r2SCAN gives Lu4ZrTl3 [I4/mcm] a density of 11.50 g/cm³, an energy above competing phases of 2 meV/atom, a cohesive energy of 3.99 eV/atom and a states at Fermi level of 0.67 per eV per atom.

r²SCAN+U gives VO2(B) [C2/m] a volume of 11.4 Å³ per atom. Measurements on VO2 (C2/m) find a volume of 11.42 Å³/atom (diffraction).

r2SCAN gives Mg5Ni2Mn5O7 [P4/mmm, No. 123] (remark: the magnetic order is undecided) a largest atomic moment of 3.98 μB, a magnetisation of 0.27 T, a size of the spin polarisation at Fermi level of 35 % and a lead of parallel spins over the best other order of -94 meV per magnetic atom.

r2SCAN gives Fe3TiTe4 [P-43m, No. 215] a density of 5.53 g/cm³, an energy above competing phases of 112 meV/atom and a cohesive energy of 3.73 eV/atom.